* Mn2Ge2Se3Te [Pm, monoclinic]: SCAN density of states within about 0.2 eV of the Fermi level 0.072 states/eV per atom, spin polarisation near the Fermi level 40.02 %, largest spin moment on one atom 4.371 μB
* Mg2Zn2SeTe3 [Pmm2]: PBEsol calculated band gap 1.2 eV
* In3AuNi2 [Cmmm, orthorhombic]: PET-OMat-S (machine-learned potential) volume 19 Å³ per atom
* wurtzite cadmium sulphide, -1% biaxial strain in the (0001) plane: PBEsol (remark: without LO-TO splitting) top optical phonon 301 cm⁻¹ [observed: CdS (F-43m): highest zone-centre phonon = 246 cm⁻¹ (film, 4.1 nm, 100 K, in situ resonant Raman)]
* BaCa2PbSe [P4/mmm]: MACE-MPA-0 (machine-learned potential) bulk modulus 25 GPa
* NbTa2O6 [P-3m1], -2.4% biaxial strain in the (0001) plane: CHGNet 0.3.0 (machine-learned potential) lowest optical phonon at the zone centre (negative if imaginary) 73.64 cm⁻¹
* Ga3CoHo3 [Pnma, orthorhombic]: PBE energy of formation -0.5 eV per atom
* Zn4SSe2Te [Pmm2], -1% uniaxial strain along [100]: vdW-DF-cx energy relative to the unstrained cell 0.554 meV/atom, uniaxial stress, positive in tension -0.703 GPa